Computed values

Calculations on BaY2Ga6 in No. 191 with r2SCAN yield a cell volume per atom of 23 Å^3/atom.
With r2SCAN, we obtain for NiRhPtSn in No. 216 a cell volume per atom of 15 Å^3/atom.
With r2SCAN+rVV10, we obtain for Na4HgSb2 in No. 166 a cell volume per atom of 33 Å^3/atom.
With r2SCAN+rVV10, we obtain for NpSe3 in P21/m a cell volume per atom of 27 Å^3/atom.
Calculations on Zr4IrAl in No. 97 with r2SCAN yield a cell volume per atom of 20 Å^3/atom.
Calculations on UWB4 in No. 55 with r2SCAN yield a cell volume per atom of 11 Å^3/atom.
With r2SCAN, we obtain for Mg4Sb2O in No. 139 a cell volume per atom of 19 Å^3/atom.
Calculations on GaSiF5 in No. 71 with r2SCAN yield a cell volume per atom of 15 Å^3/atom.
Calculations on C10H7N3O5Zn in No. 9 with r2SCAN+rVV10 yield a cell volume per atom of 9 Å^3/atom.
Calculations on NdAu3Al7 in No. 167 with r2SCAN yield a cell volume per atom of 18 Å^3/atom. Measurements on NdAu3Al7 (R-3c) find a volume of 18.07 Å³/atom (diffraction).
With r2SCAN, we obtain for Mn2Te3 in P63/mcm a cell volume per atom of 26 Å^3/atom.
With r2SCAN, we obtain for Ca3Ag2In in No. 123 a cell volume per atom of 26 Å^3/atom.